* Na₃TaF₈ (space group C2/c), P = 2 GPa: PET-OMat-S+D3(BJ) (machine-learned potential) V/N 12 Å³/atom; vs experimental value: Na3TaF8 (C2/c) at ambient pressure: volume 12.42 Å³/atom (diffraction)
* Zn₄SSeTe₂ (space group C2/m): vdW-DF2 electronic DOS in a window of about ±0.2 eV centered on the Fermi energy 0.316 states/eV per atom
* Sr₂GeO₄ (space group P2₁/c): r2SCAN meta-GGA calculated band gap E_g 4.4 eV
* Sc₂CoGa (space group P4/mmm): DFT (PBEsol) electronic DOS in a window of about ±0.2 eV centered on the Fermi energy 0.533 states/eV per atom, average band velocity magnitude at E_F 3.935 10⁵ m/s, spin polarization near E_F 11.76 %, VRH shear modulus G 49.64 GPa, Hill-averaged Young's modulus 128.0 GPa, elastic constant C11 163.2 GPa
* In₂AlPAs₂ (space group P3m1), P = 3 GPa: SCAN calculated band gap E_g 1.0 eV
* C₂₆H₂₆S₂ (space group P-1), P = 4 GPa: r²SCAN+D3(BJ) (remark: without LO-TO splitting) highest phonon wavenumber at q = 0 (without LO–TO splitting) 3258 cm^-1
* Ta₅WTi₄ (space group P4/mmm), P = 3 GPa: r2SCAN meta-GGA electronic DOS in a window of about ±0.2 eV centered on the Fermi energy 1.683 states/eV per atom
* CoGeO3 (space group Cmcm): CHGNet 0.3.0 (machine-learned potential) (remark: not the ground state; without LO-TO splitting) highest phonon wavenumber at q = 0 (without LO–TO splitting) 611 cm^-1
* Bi4P4Se8TeS3 (space group Pm): r²SCAN+D3(BJ) (remark: doubtful: it includes the strain energy of another functional's geometry) formation energy from the elements -0.1 eV atom⁻¹
* BaCr2O5 (space group Pmmn): HSE06 hybrid DFT (remark: doubtful: it includes the strain energy of another functional's geometry) formation energy from the elements -2.2 eV atom⁻¹
* Ba₅YC₆ (space group C2/m), uniaxial [010] strain of -0.75%: r2SCAN meta-GGA electronic DOS in a window of about ±0.4 eV centered on the Fermi energy 1.080 states/eV per atom
* WMoSi3C5 (space group R3m), -4.5% biaxial strain in the (0001) plane: HSE06 hybrid DFT calculated band gap E_g 0.0 eV